DFT results

In experiments on Li3N (hexagonal alpha-Li3N, P6/mmm), the band gap is 2.18 eV (single crystal, optical measurement). Calculations on β-lithium nitride with HSE06@PBE yield a calculated band gap of 2.3 eV. With DFT-PBE, we obtain for N2TiZr (space group P-6m2) (lattice fixed to that of ZrMoN2) a calculated band gap of 0.0 eV. With DFT (LDA), we obtain for CHf2N2Ti (space group P-3m1) (lattice fixed to that of Hf2ZrCN2) a calculated band gap of 0.0 eV. With DFT-PBEsol, we obtain for BaP2Rh2 (space group I4/mmm) a basal-plane ρe-ph at 300 K of 30.07 μΩ cm, a phonon-limited resistivity along the c axis at 300 K of 36.81 μΩ cm, an electron-phonon interaction constant lambda of 0.488 and an electron mean free path at 300 K of 4.643 nm. In the lab, AlHO2 (Pmn21) shows a bulk modulus of 162.9 GPa (single crystal, Brillouin scattering). Calculations on delta-AlHO2 (space group Pmn2_1) with DFT-PBEsol yield a K0 of 179 GPa. Calculations on C2NbSi (space group R3m) with PET-OMAD-S (machine-learned potential) (remark: without LO-TO splitting) yield an ω_max(Γ) of 720 cm-1. Measurements on unstrained Sb2SrZn2 (P-3m1) find a = 4.503, c = 7.721 Å (polycrystal). Calculations on Sb2SrZn2 (space group P-3m1) ((0001) biaxial strain, ε = +3%) with DFT-r2SCAN yield a lattice parameter along the a axis of 4.642 Å, a length of lattice vector c of 7.576 Å, a density of 5.424 g/cm³, an average nearest-neighbor distance ⟨dNN⟩ of 2.889 Å, a shortest Sr–neighbor distance in the first coordination shell of 3.380 Å and a longest Sr bond length in the first coordination shell of 3.380 Å. Calculations on C2InSc6Sn (space group Fm-3m) with vdW-DF2 yield a mean atomic volume of 20 Å^3/atom. When C2MoW (hexagonal, P-6m2) is measured, the band gap is 0 eV (a metal, no gap). Calculations on C2MoW (space group R-3m) with DFT-PBEsol yield a calculated band gap of 0.0 eV. Calculations on B3 aluminum phosphide (under biaxial strain of +2.4% in the (001) plane, other dimensions fixed) with PBEsol+D3(BJ) yield a strain-induced change in total energy of 13.73 meV/atom and an average in-plane stress (tensile positive) of 4.421 GPa. Experimentally, Ge (Fd-3m) has a volume of 22.64 Å³/atom (298 K, diffraction). Calculations on hexagonal-diamond Ge (space group P63/mmc) (started as lonsdaleite) with PET-OMAD-S (machine-learned potential) yield a mean atomic volume of 23 Å^3/atom. Experiment gives unstrained ZnS (P63mc) a hole mass of 0.49 m_e (in the basal plane, top). Calculations on 2H-zinc sulfide (-2% uniaxial deformation along [0001]) with DFT-r2SCAN yield a hole effective mass (harmonic mean over directions) of 0.451 m₀. Calculations on AlB2N2P (space group I-4m2) (-1.2% uniaxial deformation along [100]) with DFT-PBEsol yield a length of lattice vector c of 12.72 Å, a density of 3.226 g/cm³, an average nearest-neighbor distance ⟨dNN⟩ of 1.758 Å, a shortest B–neighbor distance in the first coordination shell of 1.692 Å, a longest B bond length in the first coordination shell of 1.908 Å and a mean lateral strain ε_lat of 0.194 %. Calculations on NiPd3Sb4Sc4 (space group P-43m) with PET-OMAD-S (machine-learned potential) yield a shear modulus (VRH average) of 48.89 GPa, a Young's modulus (Voigt–Reuss–Hill average) of 126.7 GPa, a highest phonon frequency at q = 0 for the cell used in the calculation of 238.6 cm-1, a ΔE_mix vs. F-43m ScNiSb and F-43m ScPdSb of 4.267 meV/atom, a Poisson's ratio from the Hill-averaged bulk and shear moduli of 0.296 and an isotropic aggregate VP of 4.850 km/s. With DFT-PBEsol, we obtain for HP3-silicon disulfide ((001) biaxial strain, ε = -4.5%) a shear modulus (VRH average) of 21.77 GPa, a Young's modulus (Voigt–Reuss–Hill average) of 52.96 GPa, an elastic modulus C11 of 56.98 GPa, an elastic modulus C12 of 0.24 GPa and an elastic modulus C13 of 33.94 GPa. Calculations on C2NTaTi2 (space group P-3m1) (lattice fixed to that of Hf2TaC2N) with DFT-PBEsol yield a calculated band gap of 0.0 eV. As measured, unstrained AlSb (F-43m) has a volume of 28.86 Å³/atom (diffraction). With rSCAN, we obtain for zinc blende aluminum antimonide (-1.5% uniaxial deformation along [110]) a mean atomic volume of 29 Å^3/atom. Calculations on C2HfSi (space group R3m) (-1% uniaxial deformation along [0001]) with DFT-r2SCAN (remark: doubtful) yield a hole effective mass (harmonic mean over directions) of 1.079 m₀. With PET-OMAD-S (machine-learned potential), we obtain for InO7ScSi2 (space group C2) a mean atomic volume of 12 Å^3/atom. Calculations on AlAs2B (space group R3m) with DFT-PBEsol yield an elastic modulus C13 of 44.17 GPa, an elastic modulus C33 of 227.8 GPa, an elastic modulus C44 of 51.42 GPa, a Poisson's ratio from the Hill-averaged bulk and shear moduli of 0.229, an empirical-model Hv of 9.041 GPa and an isotropic aggregate VP of 6.303 km/s. When AlN (P63mc) is measured, the shear modulus is 137 GPa (ceramic, 298 K, hot-pressed) and the Poisson's ratio is 0.237 (ceramic). When AlN (hexagonal, P63mc) is measured, the Young's modulus is 350 GPa (ceramic, approximate). Calculations on aluminum nitride (AlN) (space group F-43m) with SevenNet-0 (machine-learned potential) yield a shear modulus (VRH average) of 97.30 GPa, a Young's modulus (Voigt–Reuss–Hill average) of 251.4 GPa, an elastic modulus C11 of 268.8 GPa, an elastic modulus C12 of 168.0 GPa, an elastic modulus C44 of 150.8 GPa and a Poisson's ratio from the Hill-averaged bulk and shear moduli of 0.292. Calculations on PtCu3 (space group Pm-3m) with DFT-PBE yield a mean atomic volume of 13 Å^3/atom. With DFT-PBEsol, we obtain for CsK3Cl4 (space group Pm-3m) a shear modulus (VRH average) of 8.58 GPa, a Young's modulus (Voigt–Reuss–Hill average) of 22.06 GPa, a highest phonon frequency at q = 0 for the cell used in the calculation of 169.7 cm-1, a ΔE_mix vs. Fm-3m KCl and Fm-3m CsCl of 33.66 meV/atom, a Poisson's ratio from the Hill-averaged bulk and shear moduli of 0.285 and an isotropic aggregate VP of 3.451 km/s. With DFT-r2SCAN, we obtain for CsCl-type MgPd (space group Pm-3m) a near-Fermi-level density of states (DOS, window half-width ≈ 0.2 eV) of 0.408 states/eV per atom, a direction-averaged Drude plasma frequency of 7.793 eV and a ρ0λ averaged over transport directions of 8.085 10⁻¹⁶ Ω m².